Q: What does r2SCAN meta-GGA give for a neutral F vacancy in Rb2VMnF6 (space group Fm-3m) (30-atom cell)?
A: The net spin moment of the cell is 5 μB and the largest spin moment on one atom is 4.594 μB.

Task: estimate the rMS-RPBEl result for a Ge-for-In substitution in Y$_{6}$In$_{2}$N (yttrium indium nitride) (space group Fm-3m) (1 in 8).
Answer: density of states within about 0.4 eV of the Fermi level 0.757 states/eV per atom

Task: estimate the PET-OMat-S (machine-learned potential) result for intermetallic Sc$_{8}$Ag$_{4}$Zn$_{3}$Cd (space group Fmm2).
Answer: transverse speed of sound in a polycrystal 2.409 km/s and elastic Debye temperature 295.3 K

Q: What does HSE06 hybrid DFT give for the (110) surface of Fr2NaAlCl6 (space group Fm-3m) (14.6 Å film)?
A: The ionization potential is 7.39 eV.

In experiments on CrCl2I (phase not stated), the formation enthalpy is -100 kcal/mol (298 K).
Q: What does HSE06 hybrid DFT give for CrCl2I (space group Cmcm) (remark: not the ground state; doubtful: it includes the strain energy of another functional's geometry)?
A: The energy of formation is -1.18 eV per atom.

Task: estimate the HSE06+D3(BJ) result for the neutral S self-interstitial in ordered InSe$_{0.5}$S$_{0.5}$ (space group P6$_{3}$mc) (48-atom cell).
Answer: theoretical widest gap near the Fermi level 1.449 eV and theoretical gap between filled and empty levels 1.449 eV

Q: What does HISS give for Ga substituting for In (6-fold site) in In3S4 (space group I41/amd) (1 in 12)?
A: The density of states within about 0.4 eV of the Fermi level is 0.268 states/eV per atom.

Task: estimate the PET-OMat-S (machine-learned potential) result for the neutral Ga self-interstitial in intermetallic MgZn$_{6}$Ga$_{2}$ (space group Immm) (27-atom cell, from the pure elements).
Answer: defect formation energy 0.38 eV

Q: What does r2SCAN meta-GGA give for the (110) surface of BaAs2Te2Se6 (space group P-1) (8.6 Å film)?
A: The ionization potential is 5.04 eV.

Task: estimate the r2SCAN meta-GGA result for a neutral Ba vacancy in BaAuIn2Si (space group I4mm) (25-atom cell).
Answer: density of states within about 0.4 eV of the Fermi level 0.366 states/eV per atom

Task: estimate the HSE06 hybrid DFT result for the (010) surface of InAlS2 (space group Ima2) (4.5 Å film).
Answer: electron affinity 3.17 eV

Task: estimate the DD-r2SCANH result for a Cr-for-Pt substitution in HfZrPtSe$_{6}$ (hafnium zirconium platinum selenide) (space group Cm) (25% Cr) (remark: doubtful: the moment doesn't fit the electron count, so bands are partly filled on this k-mesh).
Answer: theoretical widest gap near the Fermi level 0.943 eV, theoretical gap between filled and empty levels 0.000 eV, net spin moment of the cell 2.5 μB and largest spin moment on one atom 3.019 μB

Q: What does r2SCAN meta-GGA give for the (110) surface of Mg2CuAl (space group P4mm) (4.2 Å film)?
A: The surface energy is 0.94 J/m².

Q: What does TASK give for MgZnGa$_{4}$Se$_{6}$Te$_{2}$ (space group C2)?
A: The hole mass (harmonic mean over directions) is 0.459 m_e.

Task: estimate the GGA-PBEsol result for RuGeSi (space group P4/nmm).
Answer: density of states within about 0.2 eV of the Fermi level 0.275 states/eV per atom, shear modulus (Hill average) 84.03 GPa, Young's modulus (Hill average) 215.6 GPa, elastic constant C11 265.1 GPa, elastic constant C12 127.4 GPa and elastic constant C13 86.59 GPa

Task: estimate the BLYP result for the (10-10) surface of Nb2W4Mo3 (space group P-3m1) (7.8 Å film) (remark: doubtful: it includes the strain energy of another functional's geometry).
Answer: surface energy 2.36 J/m²

Task: estimate the HSE06 hybrid DFT result for a Hf-for-Co substitution in B20 CoSi (space group P2$_{1}$3) (6.25% Hf).
Answer: theoretical gap between filled and empty levels 0.000 eV

Q: What does MN15-L give for Al4ZrSiO10 (space group Amm2)?
A: The mean electron mass is 0.62 electron masses.

Experimentally, undoped ZnSnO3 (R-3) has a band gap of 3.7 eV (powder, optical absorption).
Q: What does PBE0 give for a Be-for-Zn substitution in ilmenite ZnSnO$_{3}$ (1 in 8)?
A: The theoretical widest gap near the Fermi level is 4.228 eV and the theoretical gap between filled and empty levels is 4.228 eV.

Task: estimate the r2SCAN meta-GGA result for a film, in (110) orientation, of intermetallic Ti$_{2}$TaMo$_{3}$ (about 9 Å thick).
Answer: density of states within about 0.2 eV of the Fermi level 0.928 states/eV per atom

Task: estimate the GGA-PBEsol result for MgCu$_{2}$TiS$_{4}$ (magnesium copper titanium sulfide) (space group I-4).
Answer: elastic constant C44 22.60 GPa, highest zone-centre vibration of the computed cell 409.1 cm⁻¹, Poisson's ratio (Hill average) 0.396, longitudinal speed of sound in a polycrystal 5.438 km/s, transverse speed of sound in a polycrystal 2.253 km/s and elastic Debye temperature 283.3 K

Task: estimate the HSE06 hybrid DFT result for a (100)-oriented surface of Na$_{5}$GaGe$_{2}$ (sodium gallium germanide) (space group P2$_{1}$/m) (11.1 Å film) (remark: doubtful: the gap is so narrow that the bands may be crossed or inverted).
Answer: theoretical band gap 0.12 eV

Q: What does HISS give for a sheet of PbMn2Br6 (space group C2/m) (2 layers)?
A: The electron affinity is 3.45 eV.

Task: estimate the optB88-vdW result for the (11-20) surface of La2Pt2SbP (space group P3m1) (8.8 Å film) (remark: doubtful: it includes the strain energy of another functional's geometry).
Answer: surface energy 1.08 J/m²

Task: estimate the r2SCAN meta-GGA result for Ca$_{5}$Ir$_{3}$S$_{12}$ (calcium iridium sulfide) (space group P-62m).
Answer: volume 20.3 Å³ per atom

Task: estimate the PET-OMat-S (machine-learned potential) result for orthorhombic PtSi.
Answer: bulk modulus 177 GPa

Task: estimate the GGA-PBEsol result for a neutral Zn vacancy (site 1 of 2) in Mg3Zn4O7 (space group Imm2) (28-atom cell, from the pure elements).
Answer: defect formation energy 6.00 eV

Q: What does r2SCAN meta-GGA give for a Ni-for-Pt substitution (site 3 of 5) in intermetallic Mg$_{3}$Pt$_{12}$Bi (space group P4/mmm) (1 in 24)?
A: The density of states within about 0.4 eV of the Fermi level is 0.621 states/eV per atom, the spin polarisation near the Fermi level is -6.33 % and the largest spin moment on one atom is 0.977 μB.

Q: What does DFT-LDA give for a (10-10)-oriented surface of intermetallic Hf$_{3}$Ir$_{2}$RhAl$_{3}$ (space group P-62m) (12.4 Å film)?
A: The density of states within about 0.2 eV of the Fermi level is 0.636 states/eV per atom.

Task: estimate the RS-DDH result for Cs$_{4}$In$_{2}$S$_{5}$ (cesium indium sulfide) (space group P-1).
Answer: theoretical widest gap near the Fermi level 4.147 eV and theoretical gap between filled and empty levels 4.147 eV

Q: What does PBEsol+DMFT give for FeNi$_{2}$S$_{4}$ (iron nickel sulfide) (space group I4$_{1}$/amd)?
A: The largest lasting moment of a d shell in the paramagnet is 0.465 μB and the largest instantaneous moment of a d shell is 1.909 μB.

Q: What does EV93 give for a (001)-oriented surface of clinopyroxene CaZnGe$_{2}$O$_{6}$ (space group C2/c) (5.2 Å film)?
A: The ionization potential is 5.88 eV.